Q: What does GGA-PBEsol give for InAlGa2As2Bi2 [Pm]?
A: The density is 6.213 g/cm³, the mean distance to the nearest neighbour is 2.556 Å, the lattice constant a is 7.054 Å, the lattice constant b is 4.311 Å, the lattice constant c is 7.461 Å and the β of the conventional cell is 90.13 °.

Task: estimate the Stillinger-Weber (force field) result for Cd3HgS2Se2 [#156] (+3% biaxial strain parallel to (0001)).
Answer: volume 27.4 Å³/atom

Task: estimate the PBE+D3(BJ) result for MoReTi2S8 [#156] (remark: doubtful).
Answer: spin polarisation near the Fermi level 12.49 %

Q: What does PBE+U give for Zn3IrEu2 [#194]?
A: The largest spin moment on one atom is 6.750 μB.

Task: estimate the GGA-PBEsol result for ZnSeO3 (zinc selenite) [#61] (ε_[100] = +1.5%, uniaxial).
Answer: longest distance from Se to its first shell of neighbours 1.755 Å and mean transverse strain -0.343 %

Q: What does rev-vdW-DF2 give for C (carbon) [#166] (-1% biaxial strain parallel to (0001))?
A: The volume is 8.8 Å³/atom.
As measured, unstrained C (Fd-3m) has a volume of 5.67 Å³/atom (diffraction).

Q: What does MS2 give for AlNiCo2 [#187]?
A: The net moment is 0.92 μB/atom.

Task: estimate the GGA-PBE result for SnGe5Se2Te4 [#8] (ε_[001] = +2%, uniaxial).
Answer: lattice constant a 14.00 Å, lattice constant b 4.187 Å, lattice constant c 12.33 Å, density 5.708 g/cm³, mean distance to the nearest neighbour 2.760 Å and shortest distance from Sn to its first shell of neighbours 2.846 Å

Q: What does r²SCAN give for Mg6SeSTe4 [C222]?
A: The density is 3.508 g/cm³, the mean distance to the nearest neighbour is 2.649 Å, the lattice constant a is 6.260 Å, the lattice constant b is 18.54 Å, the lattice constant c is 6.259 Å and the mean distance from the Mg site to its 4 nearest neighbours is 2.703 Å.

Q: What does PBE+D3(BJ) give for W4S3Se5 [Cm] (-3% uniaxial strain along [010])?
A: The calculated band gap is 0.83 eV.

Q: What does GW (G0W0@PBE) give for InCu2ScO4 [#164]?
A: The calculated smallest direct gap is 2.021 eV.

Task: estimate the GFN1-xTB (tight binding) result for a nanosheet of TiSSe (+1% in-plane biaxial strain).
Answer: energy relative to the unstrained cell 0.908 meV/atom and mean in-plane stress, positive in tension 0.466 N/m

Task: estimate the GGA-PBEsol result for Ni3Fe [R-3m] (at 6 GPa).
Answer: volume 10.3 Å³/atom
In experiments on Ni3Fe (Pm-3m) at ambient pressure, the volume is 11.14 Å³/atom (diffraction).

Q: What does optB88-vdW give for cubic strontium zirconate [#221]?
A: The volume is 14.5 Å³/atom.
In the lab, SrZrO3 (Pnma) shows a volume of 13.79 Å³/atom (diffraction).

Q: What does MACE-MPA-0 (machine-learned potential) give for Ta2Ti2Si3Ge [#25] ((001) in-plane biaxial strain of +3.6%, no out-of-plane cell relaxation)?
A: The energy relative to the unstrained cell is 40.99 meV/atom and the mean in-plane stress, positive in tension is 10.77 GPa.

Task: estimate the GGA-PBE result for Y2Zr3Al3 [Amm2] (+1% biaxial strain in the (010) plane).
Answer: calculated band gap 0.00 eV

Q: What does MACE-MPA-0 (machine-learned potential) give for ordered Sc0.5Ga0.5N [#156] (+4.5% biaxial strain parallel to (11-20))?
A: The energy relative to the unstrained cell is 32.28 meV/atom and the mean in-plane stress, positive in tension is 8.827 GPa.

Q: What does MACE-MPA-0 (machine-learned potential) give for TaVO4 [#65]?
A: The shear modulus (Hill average) is 74.86 GPa, the Young's modulus (Hill average) is 197.8 GPa, the Poisson's ratio (Hill average) is 0.321, the longitudinal speed of sound in a polycrystal is 6.326 km/s, the transverse speed of sound in a polycrystal is 3.249 km/s and the elastic Debye temperature is 479.3 K.

Task: estimate the GGA-PBE result for InScCdO4 [#160] (ε_[0001] = -1.5%, uniaxial).
Answer: calculated band gap 1.28 eV

Task: estimate the GGA-PBE result for LaSnPd2 [P4/mmm].
Answer: elastic constant C33 98.30 GPa, elastic constant C44 10.20 GPa, Poisson's ratio (Hill average) 0.403, longitudinal speed of sound in a polycrystal 3.485 km/s, transverse speed of sound in a polycrystal 1.402 km/s and elastic Debye temperature 169.1 K

Q: What does GGA-PBE give for B2 NiZr?
A: The density is 7.551 g/cm³, the mean distance to the nearest neighbour is 2.777 Å, the lattice constant a is 3.207 Å and the mean distance from the Ni site to its 8 nearest neighbours is 2.777 Å.

Q: What does GGA-PBEsol give for InScY2N4 [#8] (remark: doubtful)?
A: The mean electronic relative permittivity is 9.542 and the long-wavelength refractive index (mean over directions) is 3.089.

Q: What does SevenNet-0 (machine-learned potential) give for Al2Ti4CN [#164] (-1% biaxial strain parallel to (0001))?
A: The volume is 13.5 Å³/atom.

Task: estimate the PET-OMat-S (machine-learned potential) result for VCd2ScO6 [#123] (remark: without LO-TO splitting).
Answer: top optical phonon 777 cm-1